{"compound": "TlBr2", "space_group": "Pnna", "method": "optB86b-vdW", "computed least direct gap [eV]": 1.34}
{"compound": "powellite (CaMoO4)", "method": "HSE06", "computed least direct gap [eV]": 5.07, "density [g/cm³]": 4.22, "energy above competing phases [meV/atom]": -148, "experiment": "band gap 4.76 eV (single crystal, optical absorption edge), density 4.23 g/cm³ (powellite)"}